{"compound": "Co3 S2 Sn2", "space_group": "R3̄m", "system": "+4.5% equibiaxial strain in (101̄0)", "experiment": "Co3 S2 Sn2 (R-3m): net moment = 0.129 μB/atom (roughly, at 2 K, by SQUID magnetometry, on a single crystal)", "method": "DFT (PBE)", "net magnetic moment μ [μB per atom]": 0.1}
{"compound": "Cu2 Mg1 O3", "space_group": "Imm2", "method": "DFT (PBE)", "net magnetic moment μ [μB per atom]": 0.3}
{"compound": "Co3 Mn3 Pt2", "space_group": "P4mm", "system": "ε_[110] = -1.2%, uniaxial", "method": "DFT (PBE)", "remark": "not the ground state", "net magnetic moment μ [μB per atom]": 2.1}
{"compound": "O4 Ti1 V1", "space_group": "Pc", "system": "+1.5% equibiaxial strain in (010)", "method": "DFT (PBEsol)", "net magnetic moment μ [μB per atom]": 0.2}
{"compound": "ordered CrP₀.₅As₀.₅", "space_group": "Pmn2₁", "system": "ε_[010] = +1%, uniaxial", "method": "TPSS", "net magnetic moment μ [μB per atom]": 0.5}
{"compound": "Co2 Fe1 O6 V1", "space_group": "P1̄", "method": "DFT (r2SCAN)", "net magnetic moment μ [μB per atom]": 0.0}
{"compound": "LiV₂O₄ spinel", "system": "Fd-3m input geometry", "method": "vdW-DF", "net magnetic moment μ [μB per atom]": 0.4}
{"compound": "Al1 Co3", "space_group": "P3̄m1", "system": "ε_[112̄0] = -2%, uniaxial", "method": "DFT (PBE)", "net magnetic moment μ [μB per atom]": 0.0}
{"compound": "MnCo2Ge", "space_group": "Fm-3m", "experiment": "saturation moment per atom = 1.28 μB (L21, spontaneous magnetisation at 4.2 or 5 K)", "method": "DFT (r2SCAN)", "net magnetic moment μ [μB per atom]": 1.3}
{"compound": "MnS2", "space_group": "Pnnm", "system": "+3% biaxial strain in the (001) plane", "method": "DFT (PBE)", "net magnetic moment μ [μB per atom]": 0.0}
{"compound": "Ba2 Fe1 O6 V1", "space_group": "Pmm2", "system": "-4.5% equibiaxial strain in (100)", "method": "DFT (PBE)", "net magnetic moment μ [μB per atom]": 0.3}
{"compound": "Al1 Au1 Ni6", "space_group": "P4/mmm", "method": "DFT (PBE)", "net magnetic moment μ [μB per atom]": 0.2}